Simulation summary

PBEsol run on Ca₄AsSe₂Cl [I4/mmm, tetragonal] finished: formation energy = -1.87 eV/atom
rVV10 run on SnHfS₂Se₂ [P3̄m1, trigonal] (remark: doubtful: it relaxed to a cell whose proportions differ from the given one's by over 8%) finished: highest zone-centre vibration of the computed cell = 319.1 cm⁻¹
BLYP run on Ca2Rh3Sb [R-3m] finished: volume = 20.6 Å³/atom
MACE-MPA-0 (machine-learned potential) run on RuNiLaSi₂ [I4̄m2, tetragonal] finished: shear modulus (Hill average) = 59.88 GPa, Young's modulus (Hill average) = 153.2 GPa, elastic constant C11 = 187.5 GPa, elastic constant C12 = 75.16 GPa, elastic constant C13 = 89.64 GPa, elastic constant C33 = 157.0 GPa
HSE06 run on L10-ordered MnIr finished: volume = 14.5 Å³/atom; vs measured: volume 13.53 Å³/atom (diffraction)
r2SCAN run on InPS₃Se [P1, triclinic], +1.5% [001] uniaxial strain finished: theoretical smallest direct gap = 2.638 eV
MACE-MPA-0 (machine-learned potential) run on Al₄Ni₃Nb [Pm, monoclinic] finished: bulk modulus = 150 GPa
LDA run on GaLiNiCa [R3m, rhombohedral], in the unit cell of SrNiLiGa finished: density of states within about 0.2 eV of the Fermi level = 0.662 states/eV per atom
PET-MAD-S 1.6 (machine-learned potential) run on ordered Sr₀.₅Ca₀.₅LiP [P3̄m1, trigonal] (remark: without LO-TO splitting) finished: highest zone-center phonon frequency = 436 cm-1
PBEsol run on Ba2NiZnAs2 [P-6m2] finished: lowest optical phonon at the zone centre (negative if imaginary) = 48.90 cm⁻¹
HISS run on Fe₂Si [P3̄m1, trigonal], under biaxial strain of +0.5% in the (0001) plane (remark: doubtful) finished: volume = 12.0 Å³/atom
MACE-MPA-0 (machine-learned potential) run on C15 Co₂Nb, under biaxial strain of +3% in the (001) plane finished: volume = 13.1 Å³/atom; vs measured: unstrained Co2Nb (Fd-3m): volume 12.95 Å³/atom (diffraction)
PBEsol+DMFT run on Ga₈PdNi₃ [Pm3̄m, cubic] finished: largest lasting moment of a d shell in the paramagnet = 0.041 μB, largest instantaneous moment of a d shell = 0.971 μB, mass enhancement of the quasiparticles = 1.080
PBEsol run on MoW₄Ta₂ [R3̄m, rhombohedral], +1.6% [0001] uniaxial strain, lateral dimensions fixed finished: density of states within about 0.2 eV of the Fermi level = 0.387 states/eV per atom, energy relative to the unstrained cell = 5.234 meV/atom, uniaxial stress, positive in tension = 6.217 GPa
r2SCAN run on TiTaN₂ [Pmn2₁, orthorhombic], in the unit cell of TaWN₂ finished: theoretical band gap = 0.00 eV
HSE06 run on RbK3Zn2As2H2 [Pm], -1.2% uniaxial strain along [001] finished: theoretical smallest direct gap = 2.531 eV
r2SCAN run on Al₃Ga₄PAs₆ [R3m, rhombohedral], in the unit cell of In₄Al₃PAs₆ finished: lowest optical phonon at the zone centre (negative if imaginary) = 38.46 cm⁻¹
r2SCAN+D3(BJ)-ATM run on ordered Mg₀.₅Cd₀.₂₅Zn₀.₂₅O [P4̄2m, tetragonal] finished: lowest optical phonon at the zone centre (negative if imaginary) = 110.0 cm⁻¹, mean electronic relative permittivity = 3.678, long-wavelength refractive index (mean over directions) = 1.918
PET-OMat-S (machine-learned potential) run on AlGa₅InAs₇ [R3m, rhombohedral] finished: bulk modulus = 58 GPa
optB88-vdW run on Pd₂LaSi [R3̄m, rhombohedral], in the unit cell of LaPd₂Ga finished: density of states within about 0.2 eV of the Fermi level = 0.638 states/eV per atom, mean Fermi velocity = 4.995 10⁵ m/s
MACE-MPA-0 (machine-learned potential) run on Pd₃Si [Pm3̄m, cubic] (remark: without LO-TO splitting) finished: highest zone-center phonon frequency = 240 cm-1
rSCAN run on AuAg3 [P-6m2] finished: density of states within about 0.2 eV of the Fermi level = 0.279 states/eV per atom, mean Fermi velocity = 13.19 10⁵ m/s
r2SCAN+D3(BJ) run on Se [R3̄, rhombohedral] finished: lowest optical phonon at the zone centre (negative if imaginary) = 73.04 cm⁻¹, mean lattice thermal conductivity at 300 K = 0.945 W/(m K), mean lattice thermal conductivity at 300 K with a single isotope of each element = 0.962 W/(m K); vs measured: Se (P3121): thermal conductivity 2 W/(m K) (298 K)
PBEsol+DMFT run on LiRhGa2 [Fm-3m] finished: theoretical band gap = 0.00 eV; vs measured: band gap 0 eV (a metal, no gap)
r2SCAN run on Zr₂InScC₄ [Cmmm, orthorhombic] finished: volume = 13.2 Å³/atom
N12 run on Ni₂LaMgP₂ [P3̄m1, trigonal] finished: formation energy = -1.01 eV/atom
PBEsol run on Fe₂Na₂OTe₂ [I4/mmm, tetragonal] finished: bulk modulus = 45 GPa
DD-RSH-CAM run on GaAsO4 [I41/amd] finished: theoretical band gap = 5.40 eV
HSE06 run on MoCs₂OI₅ [I4mm, tetragonal] (remark: not the ground state) finished: volume = 44.3 Å³/atom
PBEsol run on ordered Hg₀.₅Cd₀.₂₅Zn₀.₂₅Te [I4̄, tetragonal] (remark: without LO-TO splitting) finished: highest zone-center phonon frequency = 174 cm-1
r2SCAN run on Sc₂PN [P4/mmm, tetragonal], 4.5 GPa finished: volume = 14.8 Å³/atom
PBEsol run on ordered AgBSe₀.₅Te₁.₅ [C2, monoclinic], under biaxial strain of +1.5% in the (001) plane (remark: doubtful) finished: mean electronic relative permittivity = 11.44, long-wavelength refractive index (mean over directions) = 3.382